As measured, SmFeO3 (Pnma) has a = 5.599 Å (301 K, synchrotron powder XRD, on the paper's own axes). Calculations on orthoferrite SmFeO3 (Pnma) with LAK yield a unit cell dimension a of 5.672 angstrom, a lattice constant b of 7.775 angstrom and a lattice parameter c of 5.422 angstrom.
Measurements on NaVSi2O6 (C2/c) find a volume of 10.67 Å³/atom (296 K, diffraction). With optB86b-vdW, we obtain for natalyite (NaVSi2O6) an atomic volume of 10.7 Å^3/atom.
When LiBr (Fm-3m) is measured, the band gap is 7.6 eV (rock salt, mostly low-temperature values). With G0W0 from r2SCAN, we obtain for B1 lithium bromide (on the r2SCAN structure) a calculated Eg (direct) of 7.85 eV.
As measured, NaAsSe2 (Pbca) has a = 5.83, b = 24.27, c = 11.82 Å (diffraction, on the paper's own axes). Calculations on NaAsSe2 (Pbca) with HSE06 yield a unit cell dimension a of 5.863 angstrom, a lattice constant b of 24.845 angstrom and a lattice parameter c of 12.106 angstrom.